Calculated properties

Al4NiYSi2 (#166) was studied in DFT-PBE, where its volume equals 18 Å³/atom. IrCoSr (#74) was studied in DFT (r2SCAN), where its volume equals 19 Å³/atom. BaCsI3 (#148) was studied in DFT-PBE, where its volume equals 61 Å³/atom. Within DFT-PBE, iron trisulfide (#204) is found to have a volume of 16 Å³/atom. FeLiSiO4 (#7) was studied in r2SCAN+U+rVV10, where its volume equals 12 Å³/atom. Mo5SiB2 (I4/mcm) was studied in DFT (r2SCAN), where its volume equals 13 Å³/atom. Experiment gives it a volume of 12.46 Å³/atom (diffraction). Within DFT (r2SCAN), ThCr2Si2-type Rh2BaAs2 (#139) is found to have a volume of 21 Å³/atom. Within DFT (r2SCAN), FeSmN2 (#152) is found to have a volume of 14 Å³/atom.